Computed values

Crystal, Symmetry, Case, Theory, Calculated E_gap [eV], experiment
Pt4Cu3, I4/mmm, "(100) surface, 5.4 Å film", hybrid DFT (HSE06), 0.00, -
lanthanum sulfofluoride (LaSF), "P-6m2, No. 187", "(11-20) face, thickness t = 16.4 Å", hybrid DFT (HSE06), 2.73, bulk LaSF (P4/nmm): optical gap = 2.8 eV (at an unstated temperature)
CsCdAs, -, "(100) film, about 9 Å thick (on the ordered crystal's own axes), with P for the outermost As", HISS, 1.22, -
GdScSb, P4/nmm, -, PBEsol+SOC, 0.00, -
AuHgS, C2/m, -, hybrid DFT (HSE06), 1.54, -
In3GaSe4, "Cm, No. 8", "ultrathin sheet, 2-layer-thick film", r²SCAN+D3(BJ), 1.50, -
Rb2CuAuI2Br4, "Fmmm, No. 69", -, hybrid DFT (HSE06), 1.29, -
Ti3MoGa2 (110) surface, "P4/mmm, No. 123", thickness t = 11.3 Å, DFT (PBEsol), 0.00, -
Sc6As4SeS, "C2, No. 5", -, DFT (r2SCAN), 0.00, -
CaIrCoSi2 (100) surface, "I-4m2, No. 119", thickness t = 7.9 Å, DFT (PBEsol), 0.00, -
CaPtSn (10-10) surface, "P-62m, No. 189", thickness t = 19.1 Å, hybrid DFT (HSE06), 0.00, -
CdHg4Se3Te2 (100) surface, "Imm2, No. 44", thickness t = 6.7 Å, HSEsol, 1.18, -
TaPt2 (010) surface, "Immm, No. 71", thickness t = 9.8 Å, r²SCAN+SOC, 0.00, -
CaZrV2O8 (100) surface, "I-4m2, No. 119", thickness t = 3.5 Å, GW (G0W0@r²SCAN), 6.24, -
Ta3Au2 (001) surface, "I4/mmm, No. 139", thickness t = 15.2 Å, DFT (PBEsol), 0.00, -
zinc monoselenide (ZnSe), "Pmmn, No. 59", "(010) face, thickness t = 12.3 Å", DFT (PBEsol), 1.64, "bulk ZnSe (cubic, F-43m): band gap = 2.67 eV (300 K)"